Calculated properties

stannite-type CdCu$_{2}$GeTe$_{4}$, (001)-plane biaxial strain: +1.2%
functional: DFT (r2SCAN)
average volume per atom: 29 Å3/atom

Au$_{9}$MnTi$_{2}$ (No. 123)
functional: DFT (r2SCAN)
average volume per atom: 17 Å3/atom

ordered In$_{0.75}$Ga$_{0.25}$P (No. 38), (001)-plane biaxial strain: +1.5%
functional: DFT (r2SCAN)
average volume per atom: 25 Å3/atom

Ca$_{3}$InNi$_{8}$ (No. 160), at p = 5 GPa
functional: PET-OMat-S (machine-learned potential)
average volume per atom: 14 Å3/atom

TlAt (Fm-3m)
functional: hybrid DFT (HSE06)
average volume per atom: 47 Å3/atom

C10H8Br2Fe (P21)
functional: PET-OMat-S+D3(BJ) (machine-learned potential)
average volume per atom: 11 Å3/atom
expt.: volume 11.53 Å³/atom (100 K, diffraction)

HfIn$_{5}$Rh (No. 123), at p = 1 GPa
functional: MACE-MPA-0 (machine-learned potential)
average volume per atom: 22 Å3/atom

AlAsB$_{3}$P$_{3}$ (No. 25)
functional: PET-MAD-S 1.6 (machine-learned potential)
average volume per atom: 14 Å3/atom

Hg$_{2}$Mg$_{2}$Sr (No. 139)
functional: PET-OMat-S (machine-learned potential)
average volume per atom: 27 Å3/atom

Cd$_{2}$SSe$_{3}$Te$_{2}$Zn$_{4}$ (No. 8), (001)-plane biaxial strain: -3%
functional: DFT-PBEsol
average volume per atom: 24 Å3/atom

ordered Sn$_{0.2}$Ge$_{0.4}$Si$_{0.4}$ (No. 44), under uniaxial strain of +3% in the [100] direction
functional: DFT (r2SCAN)
average volume per atom: 24 Å3/atom

F$_{6}$KTa (No. 132)
functional: DFT-PBEsol
average volume per atom: 17 Å3/atom

B11 AuTi, (110)-plane biaxial strain: -1.5%
functional: PET-OMAD-S (machine-learned potential)
average volume per atom: 16 Å3/atom
expt.: unstrained AuTi (Pm-3m): volume 17.23 Å³/atom (diffraction)

BrCs$_{2}$F$_{6}$Fe (No. 139), in the ferromagnetic phase
functional: DFT (r2SCAN)
remark: doubtful: the cells may differ in a second way, such as a distortion that only some of them made, so their differences needn't come from the stated change
average volume per atom: 20 Å3/atom

Al$_{4}$MnPd$_{2}$ (No. 166)
functional: SevenNet-0 (machine-learned potential)
average volume per atom: 15 Å3/atom

AgNi$_{2}$Sn (No. 40), at p = 8 GPa
functional: hybrid DFT (HSE06)
average volume per atom: 14 Å3/atom

CoCuLa$_{2}$O$_{6}$ (No. 148)
functional: DFT (r2SCAN)
average volume per atom: 11 Å3/atom

Ba$_{2}$F$_{12}$HfZr (No. 21)
functional: CHGNet 0.3.0 (machine-learned potential)
average volume per atom: 16 Å3/atom

Ge$_{8}$Pd$_{3}$Pt$_{3}$ (No. 10)
functional: PET-OMat-S (machine-learned potential)
average volume per atom: 18 Å3/atom

IrMnRhV (No. 47)
functional: r²SCAN+rVV10
remark: doubtful
average volume per atom: 13 Å3/atom

AgF$_{5}$Mg$_{2}$ (No. 63), (001)-plane biaxial strain: +2%
functional: HISS+SOC
average volume per atom: 13 Å3/atom

Au$_{5}$In (No. 10)
functional: HSE12
average volume per atom: 18 Å3/atom

MgS$_{7}$SeZn$_{7}$ (No. 156)
functional: DFT-PBEsol
average volume per atom: 20 Å3/atom

ordered In$_{0.5}$Ga$_{0.5}$Se (No. 166)
functional: DFT (r2SCAN)
average volume per atom: 24 Å3/atom